[HSE06] NiAgCu5 [#107]: mean density of states in a window of roughly ±0.2 eV centred on EF = 0.275 states/eV per atom
[r²SCAN] Ca2ScO3(001) surface [#71], t_film = 19.7 Å: mean density of states in a window of roughly ±0.2 eV centred on EF = 0.300 states/eV per atom
[PBEsol] TbRh2Ge2 [#139]: mean density of states in a window of roughly ±0.2 eV centred on EF = 1.679 states/eV per atom, electron spin polarization in an energy window around EF = -71.14 %, largest single-site spin moment (m_max) = 5.844 μ_B [experiment: ordered moment 9.4 μB (for Tb)]
[PBEsol] BaSrCu2Si2 [#164]: mean density of states in a window of roughly ±0.2 eV centred on EF = 0.681 states/eV per atom, Voigt–Reuss–Hill shear modulus = 26.62 GPa, E_Hill = 69.48 GPa, c11 = 101.1 GPa, c12 = 58.30 GPa, c13 = 33.05 GPa
[optPBE-vdW] V3Cu(100) surface [#65], t_film = 9.2 Å: mean density of states in a window of roughly ±0.2 eV centred on EF = 1.149 states/eV per atom
[PBEsol] YOs2Si2(100) surface [#139], t_film = 4.1 Å: mean density of states in a window of roughly ±0.2 eV centred on EF = 0.988 states/eV per atom
[optB88-vdW] Ca2IrPdZn [#44]: mean density of states in a window of roughly ±0.2 eV centred on EF = 0.365 states/eV per atom
[HISS] gadolinium diboride, film with its surfaces parallel to the (11-20) planes, approximately 8 Å thick, with Y on the outermost Gd sites: mean density of states in a window of roughly ±0.2 eV centred on EF = 0.236 states/eV per atom, electron spin polarization in an energy window around EF = -24.34 %, largest single-site spin moment (m_max) = 7.130 μ_B
[MS0] Ta5Mo2, film with its surfaces parallel to the (0001) planes, around 13 Å thick, {111} surface in the parent cubic setting, substitutional W on the outermost Ta sites: mean density of states in a window of roughly ±0.2 eV centred on EF = 0.929 states/eV per atom
[r²SCAN] CuGaGe [#216]: mean density of states in a window of roughly ±0.2 eV centred on EF = 0.302 states/eV per atom, ⟨vF⟩ = 11.32 10⁵ m/s
[PBEsol] WTi2O6, (10-10) film, about 13 Å thick (on the ordered crystal's own axes), with V for the outermost Ti: mean density of states in a window of roughly ±0.2 eV centred on EF = 0.521 states/eV per atom, electron spin polarization in an energy window around EF = 29.13 %, largest single-site spin moment (m_max) = 1.542 μ_B
[r²SCAN+SOC] Mo5Pt4 [I4/mmm]: mean density of states in a window of roughly ±0.2 eV centred on EF = 0.772 states/eV per atom
[r²SCAN+SOC] Au2Al [Fm-3m], (110) surface, 12.7 Å film (remark: doubtful): mean density of states in a window of roughly ±0.2 eV centred on EF = 0.382 states/eV per atom
[PBEsol] MgAu7Al2 [I4/mmm], (110) surface, 4.3 Å film (remark: doubtful): mean density of states in a window of roughly ±0.2 eV centred on EF = 0.446 states/eV per atom
[TASK] MgAlB4 [P6/mmm]: mean density of states in a window of roughly ±0.2 eV centred on EF = 0.099 states/eV per atom
[HSE06] SrIrRh2Ga4 [#166]: mean density of states in a window of roughly ±0.2 eV centred on EF = 0.325 states/eV per atom
[r²SCAN] YZr3(0001) surface [#194], t_film = 10.4 Å: mean density of states in a window of roughly ±0.2 eV centred on EF = 1.210 states/eV per atom
[v2-sregTM] NiAs-type titanium monoselenide: mean density of states in a window of roughly ±0.2 eV centred on EF = 0.645 states/eV per atom, ⟨vF⟩ = 2.449 10⁵ m/s
[PBEsol+SOC] NbMnRuIr(110) surface [#216], t_film = 4.4 Å: mean density of states in a window of roughly ±0.2 eV centred on EF = 1.041 states/eV per atom, largest single-site spin moment (m_max) = 3.523 μ_B, maximum on-site orbital magnetic moment (absolute value) = 0.020 μ_B
[r²SCAN] Pd2NiGe4 [R-3m]: mean density of states in a window of roughly ±0.2 eV centred on EF = 0.374 states/eV per atom
[PBEsol] ScAsTe [P4/nmm], (100) surface, 9.7 Å film: mean density of states in a window of roughly ±0.2 eV centred on EF = 0.424 states/eV per atom
[PBEsol] SrYAu2Zn2 [#164]: mean density of states in a window of roughly ±0.2 eV centred on EF = 0.668 states/eV per atom
[PBEsol] Pd2In(110) surface [#12], t_film = 11.1 Å: mean density of states in a window of roughly ±0.2 eV centred on EF = 0.390 states/eV per atom
[optPBE-vdW] ZrNb2VN4 [#44]: mean density of states in a window of roughly ±0.2 eV centred on EF = 0.434 states/eV per atom
[HSE06] La3Ru2Cu4(010) surface [#12], t_film = 6.3 Å: mean density of states in a window of roughly ±0.2 eV centred on EF = 0.453 states/eV per atom
[PBEsol] HoCu2Si2 [#139]: mean density of states in a window of roughly ±0.2 eV centred on EF = 1.202 states/eV per atom, electron spin polarization in an energy window around EF = -78.88 %, largest single-site spin moment (m_max) = 3.667 μ_B [experiment: ordered moment 8.22 μB (for Ho, 4.2 K, neutron powder diffraction)]
[HSE06] RhNi3(111) surface [#221], t_film = 4.1 Å (remark: doubtful: the run may have ended in a false, metastable or unconverged electronic or spin state): mean density of states in a window of roughly ±0.2 eV centred on EF = 0.275 states/eV per atom, electron spin polarization in an energy window around EF = -9.77 %, largest single-site spin moment (m_max) = 1.194 μ_B
[PBEsol] Sc4ZrAg(110) surface [#123], t_film = 9.0 Å: mean density of states in a window of roughly ±0.2 eV centred on EF = 1.688 states/eV per atom
[PBEsol] Ru5GeSi4 [P4/mmm], (110) surface, 4.1 Å film: mean density of states in a window of roughly ±0.2 eV centred on EF = 0.815 states/eV per atom
[PBEsol] MgLaSn [I4/mmm], (100) surface, 9.1 Å film: mean density of states in a window of roughly ±0.2 eV centred on EF = 0.753 states/eV per atom
[HISS] Sc5Co4Cu(110) surface [#123], t_film = 6.5 Å: mean density of states in a window of roughly ±0.2 eV centred on EF = 0.574 states/eV per atom
[r²SCAN] PtNiF2 [R-3m] (remark: doubtful): mean density of states in a window of roughly ±0.2 eV centred on EF = 0.392 states/eV per atom, ⟨vF⟩ = 4.652 10⁵ m/s, electron spin polarization in an energy window around EF = -61.00 %